Computed values

According to r2SCAN+rVV10, a (0001)-oriented surface of rhombohedral Sb2Te3 has a surface energy σ of 0.2 J m⁻².
According to r2SCAN meta-GGA, H in an interstitial position in TaW2C3 (P-62m) has a single-atom hydrogen binding energy in the host of -0.02 eV, a ΔV on adding one H atom of 2.2 Å³ and a H-induced change in net cell magnetic moment (one atom added) of 0.00 Bohr magnetons.
According to the study of doping limits (r2SCAN, against HSE06's band edges), Ba2PI (R-3m) has an E_F − E_V at the p-type doping limit of 0.68 eV and an E_C − E_F at the n-type doping limit of -0.96 eV.
According to r2SCAN meta-GGA, Cu3Mn3O8 (P43212) has an average volume per atom of 10 A^3/atom.
At the r2SCAN meta-GGA level, the (0001) surface of Be2(BO3)F (R-3c) shows a surface energy σ of 0.7 J m⁻².
At the r2SCAN meta-GGA level, RuSi (Pnma) shows an average energy of a set of vacancies of 2.53 eV.
According to r2SCAN meta-GGA, Sc2Se (Pnma) has a D_calc of 4.56 g/cc, an energy above the convex hull of competing phases of 89 meV/atom, a cohesive energy E_c of 4.66 eV atom⁻¹ and a D(E_F) of 0.84 per eV per atom.
At the r2SCAN meta-GGA level, a (001)-oriented surface of NaCa12Sn4SbTe18 (Cm) shows a surface energy σ of 0.3 J m⁻².
At the r2SCAN+U+rVV10 level, Co6O7 (C2/m) shows a formation energy of -1.1 eV atom⁻¹.
At the r2SCAN+rVV10, against HSE06's band edges level, H in an interstitial position in Mo2SiSe4S2 (Pc) shows a formation energy of interstitial H⁺ with the Fermi level at the valence band maximum of 1.23 eV.
According to DD-RSH-CAM with spin-orbit coupling, K2Ba3Mg2H12 (R-3m) has a theoretical band-gap energy of 3.7 eV.
According to spin-polarised G₀W₀@r2SCAN, Mg3VS4 (Cmmm) (start: r²SCAN) has a r²SCAN-based G₀W₀ offset of the lowest unoccupied d level above the conduction band edge of 0.28 eV.
At the r2SCAN meta-GGA level, a (211)-oriented surface of Mg3Co2 (P4132) shows a surface energy σ of 1.2 J m⁻².
At the HSE06 hybrid DFT level, AgBi11Ta4O28 (P1) shows an average volume per atom of 15 A^3/atom.
Measurements on CoNiSn (P63/mmc) find a volume of 12.76 Å³/atom (diffraction). At the r2SCAN meta-GGA level, CoNiSn (P63/mmc) shows an average volume per atom of 14 A^3/atom.
At the r2SCAN meta-GGA level, a (010)-oriented surface of Th2HfTaON5 (Pc) shows a surface energy σ of 1.6 J m⁻².
At the HSE06 hybrid DFT level, Mg6ZrO8 (Fm-3m) shows a theoretical band-gap energy of 6.2 eV.
At the r2SCAN+rVV10 level, Ag14Te (P4/nmm) shows a bulk modulus B_0 of 97 GPa.
According to r2SCAN meta-GGA, a (110)-oriented surface of tetragonal tungsten bronze Ba3Ta5O15 has a r2SCAN molecular adsorption energy of CH4 of -0.14 eV.
At the r2SCAN+rVV10 level, CdZn3Sb2N6 (P21) shows a D_calc of 6.55 g/cc, an energy above the convex hull of competing phases of 112 meV/atom and a cohesive energy E_c of 3.35 eV atom⁻¹.
At the r2SCAN meta-GGA level, Ru3Al2Ge2 (I4/mmm) shows a magnetization M of 0.0 μB per atom.
At the r2SCAN+rVV10 level, In6Se7 (P21/m) shows a rigidity modulus of 21 GPa and an elastic modulus of 55 GPa.
According to r2SCAN+rVV10, HgZn5O6 (P31m) has an average volume per atom of 12 A^3/atom.
At the r2SCAN meta-GGA level, MgZnSi2O6 (R3) shows a magnetization M of 0.0 μB per atom.
According to r2SCAN meta-GGA, Al2WO6 (P321) has a magnetization M of 0.0 μB per atom.
According to r2SCAN+rVV10, K4PbSnGe2 (I-4) has a rigidity modulus of 11 GPa and an elastic modulus of 26 GPa.
According to r2SCAN+rVV10, BaSr2La3Te6 (P-4m2) has a surface energy of the most stable facet and termination of 0.44 J m⁻² and a work function of the most stable termination of the lowest-energy surface of 2.15 eV.
According to r2SCAN meta-GGA, Li5CoN3 (Pmmn) has an average volume per atom of 9 A^3/atom.
According to r2SCAN meta-GGA, Sc2Rh3Cd2 (I4/mmm) has a theoretical band-gap energy of 0.0 eV.
According to HSE06 hybrid DFT, CsKIn2F6 (Cm) has a theoretical direct band gap of 4.53 eV and a theoretical SOC-corrected band gap of 3.98 eV.
Experimentally, GeAs (monoclinic layered, C2/m) has a band gap of 0.8 eV (single crystal, 77 K, scanning tunnelling spectroscopy). According to HSE06 hybrid DFT, GeAs (R-3) has a theoretical band-gap energy of 1.8 eV.
At the r2SCAN meta-GGA level, a (103)-oriented surface of Nd5NSe4 (P-1) (remark: on (103), with the saddle 0.24 eV below the gas) shows a r2SCAN E_act for surface dissociation of NH3 (gas-phase initial state) of 0.00 eV.